| formula | symmetry | case | theory | remark | result | expt. |
|---|---|---|---|---|---|---|
| HgSnSeTe | No. 156 | - | DFT (r2SCAN) | - | density of states within about 0.4 eV of the Fermi level 0.212 states/eV per atom | - |
| RhCu4Al5 | P4/mmm | - | hybrid DFT (HSE06) | - | density of states within about 0.2 eV of the Fermi level 0.241 states/eV per atom | - |
| Y5Ag | P4/mmm | - | SevenNet-0 (machine-learned potential) | - | energy of formation -0.13 eV per atom | - |
| Sc6YInO12 | R-3 | - | MACE-MPA-0 (machine-learned potential) | - | elastic constant C44 72.63 GPa; Poisson's ratio (Hill average) 0.309; longitudinal speed of sound in a polycrystal 7.681 km/s; transverse speed of sound in a polycrystal 4.035 km/s; elastic Debye temperature 573.7 K | - |
| HgZn2S2Se | Imm2 | - | GLLB-SC | - | calculated band gap 1.35 eV | - |
| OsOI2 | Immm | - | HSE06+D3(BJ) | - | lowest optical phonon at the zone centre (negative if imaginary) 66.19 cm⁻¹ | - |
| TlCdRhCl6 | No. 149 | under biaxial strain of -1% in the (10-10) plane | HISS+SOC | - | calculated band gap 3.79 eV | - |
| Ca6Pd2SbAu3 | No. 71 | - | OFR2 | - | volume 23.1 Å³ per atom | - |
| La4Ga4SeS | No. 12 | - | r2SCAN+rVV10 | - | energy of formation -1.49 eV per atom | - |
| TaNb3As4 | No. 5 | - | PET-OMat-S (machine-learned potential) | - | volume 17.8 Å³ per atom | - |
| Sn3GeSi2 | No. 44 | - | optB88-vdW | - | energy of formation 0.14 eV per atom | - |
| TiNi3In2 | No. 123 | - | DFT (PBEsol) | - | density of states within about 0.2 eV of the Fermi level 0.382 states/eV per atom; shear modulus (Hill average) 56.33 GPa; Young's modulus (Hill average) 149.8 GPa; elastic constant C11 198.1 GPa; elastic constant C12 139.7 GPa; elastic constant C13 109.6 GPa | - |
| rock-salt chromium monocarbide | - | under biaxial strain of -1.6% in the (110) plane | optB88-vdW | - | volume 8.6 Å³ per atom | - |
| Li3InMn4Sn4 | No. 107 | - | MACE-MPA-0 (machine-learned potential) | - | highest zone-centre vibration of the computed cell 298.5 cm⁻¹ | - |
| InGaAl2Sb4 | No. 115 | under 3 GPa pressure | DFT (PBEsol) | - | lowest optical phonon at the zone centre (negative if imaginary) 32.07 cm⁻¹; mean lattice thermal conductivity at 300 K 10.72 W/(m K); lattice thermal conductivity across the c axis at 300 K 11.87 W/(m K); lattice thermal conductivity along the c axis at 300 K 8.410 W/(m K); mean lattice thermal conductivity at 300 K with a single isotope of each element 10.81 W/(m K) | - |
| AgBS2 | No. 4 | - | SCAN0 | - | calculated smallest direct gap 3.110 eV | - |
| BaPdTe | No. 109 | - | PET-OMAD-S (machine-learned potential) | - | elastic constant C44 19.65 GPa; Poisson's ratio (Hill average) 0.318; longitudinal speed of sound in a polycrystal 3.448 km/s; transverse speed of sound in a polycrystal 1.783 km/s; elastic Debye temperature 194.2 K | - |
| CaSnO3 | Cmcm | +1% uniaxial strain along [100] | PET-OMat-S+D3(BJ) (machine-learned potential) | - | volume 12.5 Å³ per atom | unstrained CaSnO3 (Pm-3m): volume = 10.97 Å³/atom (diffraction) |
| Ga7P4As2Sb | R3m | - | PET-OMat-S (machine-learned potential) | without LO-TO splitting | top optical phonon 358 cm⁻¹ | - |
| Ta3NbN4O4 | No. 1 | - | WC | - | calculated smallest direct gap 1.909 eV | - |
| YAlCO | No. 166 | - | DFT (PBEsol) | - | lowest optical phonon at the zone centre (negative if imaginary) 105.8 cm⁻¹ | - |
| Ag2In | No. 63 | under biaxial strain of +0.75% in the (001) plane | SevenNet-0 (machine-learned potential) | - | volume 19.7 Å³ per atom | - |
| Ni3AuIn4 | No. 229 | - | DFT (PBEsol) | - | volume 16.2 Å³ per atom | - |
| HgGaAsTe | No. 8 | - | DFT (r2SCAN) | - | density of states within about 0.4 eV of the Fermi level 0.080 states/eV per atom | - |